{"formula": "Cs3NpF7", "sg": "Cm", "xc": "r2SCAN shifted to the HSE06 gap", "refractive index at long wavelengths": 1.46, "electronic permittivity": 2.14, "refractive index at 589 nm": 1.47, "birefringence at long wavelengths": 0.007, "birefringence at 589 nm": 0.007, "Abbe number": 81}
{"formula": "K2CuSb", "sg": "Cmcm", "xc": "r2SCAN+rVV10", "calculated least direct gap [eV]": 1.45, "calculated band gap with spin-orbit coupling [eV]": 1.29}
{"formula": "LaAlSe2", "sg": "Pm", "xc": "r2SCAN", "field gradient Vzz (La) [×10²¹ V/m²]": 3.51, "field gradient's asymmetry (La)": 0.77, "quadrupole coupling size (La) [MHz]": 17.5, "highest NQR line (La) [MHz]": 3.50, "field gradient Vzz (Al) [×10²¹ V/m²]": -3.68, "field gradient's asymmetry (Al)": 0.28}
{"formula": "BiRhGeO6", "sg": "P-31c", "xc": "r2SCAN", "states at Fermi level with spin-orbit coupling [per eV per atom]": 0.20}
{"formula": "C19H12ClN3O", "sg": "P-1", "xc": "r2SCAN+rVV10 shifted to the HSE06 gap", "refractive index at long wavelengths": 2.00, "electronic permittivity": 3.98, "refractive index at 589 nm": 2.15, "birefringence at long wavelengths": 0.704, "birefringence at 589 nm": 0.914, "Abbe number": 6.8}
{"formula": "FrCaP", "sg": "P4/nmm", "xc": "r2SCAN with spin–orbit coupling", "valence spin splitting [meV]": 0.00, "valence spin splitting coefficient α [eV Å]": 0.00, "conduction spin splitting [meV]": 0.00, "conduction spin splitting coefficient α [eV Å]": 0.00}
{"formula": "In2SnSb3", "sg": "Cc", "case": "Mössbauer signal from 119Sn nuclei", "xc": "r2SCAN+rVV10", "isomer shift against CaSnO3 or SnO2 (Sn) [mm/s]": 2.55, "quadrupole splitting (Sn) [mm/s]": 0.26, "field gradient Vzz (Sn) [×10²¹ V/m²]": -2.76, "field gradient's asymmetry (Sn)": 0.94}
{"formula": "Ra3GaN3", "sg": "P63/m", "xc": "r2SCAN+rVV10", "colour CIELAB (L*)": 57, "colour CIELAB (a*)": -2, "colour CIELAB (b*)": -3, "colour CIELAB (C*)": 4}
{"formula": "CsYI4", "sg": "C2/c", "xc": "r2SCAN with spin–orbit coupling", "valence spin splitting [meV]": 0.00, "valence spin splitting coefficient α [eV Å]": 0.00, "conduction spin splitting [meV]": 0.00, "conduction spin splitting coefficient α [eV Å]": 0.00}
{"formula": "RbSnBrF2", "sg": "P21/m", "xc": "r2SCAN+rVV10", "distance to the next valence band [eV]": 0.00}
{"formula": "LiCe3Pu3S8", "sg": "R-3m", "xc": "r2SCAN", "energy above hull [meV/atom]": 59, "cohesive energy [eV/atom]": 5.30, "density [g/cm³]": 6.40}
{"formula": "Bi2FeGaO6", "sg": "P1", "xc": "r2SCAN+U", "energy above hull [meV/atom]": 20, "density [g/cm³]": 7.95, "formation energy with spin-orbit coupling [eV/atom]": -1.551}
{"formula": "Sn2TeS6", "sg": "P-31m", "xc": "r2SCAN+rVV10", "electron effective mass [electron masses]": 0.66}
{"formula": "MoSe4Cl", "sg": "P-1", "xc": "r2SCAN+rVV10", "formation energy [eV per atom]": -0.52}
{"formula": "ScGaGe2", "sg": "P4/mmm", "xc": "r2SCAN", "bulk modulus [GPa]": 85}
{"formula": "(C12H10O4N2)Cl2", "sg": "C2", "xc": "r2SCAN+rVV10 shifted to the HSE06 gap", "onset of direct absorption at 1 per μm [eV]": 3.77, "calculated onset above band gap [eV]": 0.06, "onset of direct absorption at 10 per μm [eV]": 4.38, "direct absorption at 589 nm [per μm]": 0.00, "efficiency of an ideal solar cell 0.5 μm thick by direct absorption [%]": 0.3}
{"formula": "NiU2O6", "sg": "P321", "xc": "r2SCAN+U", "distance to the next valence band of its spin [eV]": 0.00, "distance to the valence top of the other spin [eV]": 0.10}
{"formula": "Rb3BiPu3Se8", "sg": "C2/m", "xc": "r2SCAN+rVV10", "magnetisation [T]": 0.33, "spin polarisation at Fermi level [%]": 100}
{"formula": "CaIr2B2", "sg": "Fddd", "xc": "r2SCAN", "volume [Å³ per atom]": 14.7, "measured": "volume = 14.59 Å³/atom (diffraction)"}
{"formula": "Ce2Si7", "sg": "Cmmm", "xc": "r2SCAN", "elastic constant (C11) [GPa]": 147, "elastic constant (C12) [GPa]": 61.7, "elastic constant (C13) [GPa]": 60.5, "elastic constant (C22) [GPa]": 205, "elastic constant (C23) [GPa]": 76.5, "elastic constant (C33) [GPa]": 157}
{"formula": "C13H13BrN2O4", "sg": "P-1", "xc": "r2SCAN+rVV10", "electrons per atom (filled shells, N 2p)": 2.6, "band centre from the valence band top (filled shells, N 2p) [eV]": -5.80, "electrons per atom (filled shells, Br 4p)": 5.0, "band centre from the valence band top (filled shells, Br 4p) [eV]": -2.49}
{"formula": "Sr3NbAs4", "sg": "Pnma", "xc": "r2SCAN+rVV10", "states at the Fermi level per eV per atom of its element (Sr 4d)": 0.046, "states at the Fermi level per eV per atom of its element (Nb 4d)": 0.24, "states at the Fermi level per eV per atom of its element (As 4s)": 0.011, "states at the Fermi level per eV per atom of its element (As 4p)": 0.097}
{"formula": "La6In2Al", "sg": "P-62m", "xc": "r2SCAN", "volume [Å³ per atom]": 33.9}
{"formula": "Pd3Pb2S2", "sg": "R-3m", "xc": "r2SCAN", "bulk modulus [GPa]": 67}
{"formula": "Bi4V2O11", "sg": "P2/c", "xc": "r2SCAN", "mean Bader charge (Bi) [e]": 2.02, "mean Bader charge (V) [e]": 2.26, "mean Bader charge (O) [e]": -1.14}
{"formula": "TiRh2Zn", "sg": "P4/mmm", "xc": "r2SCAN", "resistivity times mean free path along worst axis [×10⁻¹⁶ Ω m²]": 50.0}
{"formula": "MnPd3Cu3", "sg": "P63/m", "xc": "r2SCAN", "formation energy [eV per atom]": -0.17}
{"formula": "ordered Ba0.5Sr0.5MgBi2", "sg": "I4mm", "xc": "r2SCAN+rVV10", "mean Bader charge (Ba) [e]": 1.27, "mean Bader charge (Sr) [e]": 1.40, "mean Bader charge (Mg) [e]": 1.50, "mean Bader charge (Bi) [e]": -1.42}
{"formula": "C2H8Co2O8P2", "sg": "P21/c", "xc": "r2SCAN+rVV10", "electrons per atom (filled shells, Co 3d)": 7.2, "band centre from the valence band top (filled shells, Co 3d) [eV]": -2.00, "electrons per atom (filled shells, H 1s)": 0.5, "band centre from the valence band top (filled shells, H 1s) [eV]": -6.98, "electrons per atom (filled shells, C 2p)": 3.2, "band centre from the valence band top (filled shells, C 2p) [eV]": -5.74}
{"formula": "VFeIr2", "sg": "P4/mmm", "xc": "r2SCAN", "states at Fermi level with spin-orbit coupling [per eV per atom]": 0.93, "cohesive energy with spin-orbit coupling [eV/atom]": 5.90}
{"formula": "BaNiGa3", "sg": "I4mm", "xc": "r2SCAN", "states at the Fermi level per eV per atom of its element (Ba 5d)": 0.53, "states at the Fermi level per eV per atom of its element (Ni 3d)": 0.66, "states at the Fermi level per eV per atom of its element (Ga 4s)": 0.050, "states at the Fermi level per eV per atom of its element (Ga 4p)": 0.42}
{"formula": "Ti3IrPtIn3", "sg": "P-6", "xc": "r2SCAN", "states at the Fermi level per eV per atom of its element (Ti 3d)": 0.87, "states at the Fermi level per eV per atom of its element (Ir 5d)": 0.25, "states at the Fermi level per eV per atom of its element (Pt 5d)": 0.32, "states at the Fermi level per eV per atom of its element (In 5s)": 0.027, "states at the Fermi level per eV per atom of its element (In 5p)": 0.14}